First-principles data

crystal, space group, expt., method, result
CaBi4O9, "P2/c, no. 13", -, HSE, theoretical min. direct gap 2.37 eV
ordered Mg0.5Zn0.5O, "P3m1, no. 156", "Mg0.5Zn0.5O (alloy, P63mc): band gap 4.5 eV (film)", HSE, theoretical min. direct gap 3.56 eV
Mg3BeSe4, "I-42m, no. 121", -, HSE, theoretical min. direct gap 3.79 eV; theoretical energy gap including spin-orbit interaction 3.65 eV
Ga2SiTe, I-42d, -, HSE, theoretical min. direct gap 1.57 eV
CuGaCr4S8, F-43m, -, HSE, theoretical min. direct gap 1.63 eV
Ca3SiBr2, "Immm, no. 71", -, HSE, theoretical min. direct gap 0.75 eV; theoretical energy gap including spin-orbit interaction 0.60 eV
BaSb2O4, "C2/m, no. 12", -, HSE, theoretical min. direct gap 4.31 eV
AgBiBr4, "P2/c, no. 13", -, HSE, theoretical min. direct gap 3.00 eV
ScP3O9, "Cc, no. 9", -, HSE, theoretical min. direct gap 7.41 eV
Sr4IrO6, R-3c, -, HSE, theoretical min. direct gap 1.44 eV
Bi2SnTe4, "R-3m, no. 166", -, HSE, theoretical min. direct gap 0.65 eV
SrSn(PO4)2, "C2/c, no. 15", "density 4.146 g/cm³ (single crystal, 298 K, X-ray density, single-crystal X-ray diffraction); SrSn(PO4)2 (phase not stated): optical gap 3.76 eV (UV absorption edge, UV-Vis absorption)", HSE, theoretical min. direct gap 6.09 eV; theoretical energy gap including spin-orbit interaction 5.87 eV; density ρ 4.06 g cm⁻³; E_compound − E_competing phases -11 meV per atom
MgGeO3, "Pbca, no. 61", "optical gap 5.68 eV (polycrystal, 295 K, diffuse reflectance); MgGeO3 (ilmenite, R-3): density 4.97 g/cm³", HSE, theoretical min. direct gap 5.03 eV; density ρ 4.25 g cm⁻³; E_compound − E_competing phases -14 meV per atom
BaPbCl2F2, P4mm, -, HSE, theoretical min. direct gap 5.27 eV; theoretical energy gap including spin-orbit interaction 4.68 eV; density ρ 5.68 g cm⁻³; E_compound − E_competing phases 12 meV per atom
Cu2CdGeTeS3, Cm, -, HSE, theoretical min. direct gap 1.21 eV; theoretical energy gap including spin-orbit interaction 1.16 eV
Bi14WO24, P1, -, HSE, theoretical min. direct gap 3.85 eV; theoretical energy gap including spin-orbit interaction 3.47 eV